Computed values

Crystal, Symmetry, Case, Method, Volume [Å³ per atom], expt.
alpha-GaPO4, P3121, +3.6% biaxial strain in the (0001) plane, PET-OMat-S+D3(BJ) (machine-learned potential), 13.6, "unstrained GaPO4 (P3121): volume 12.74 Å³/atom (293 K, diffraction)"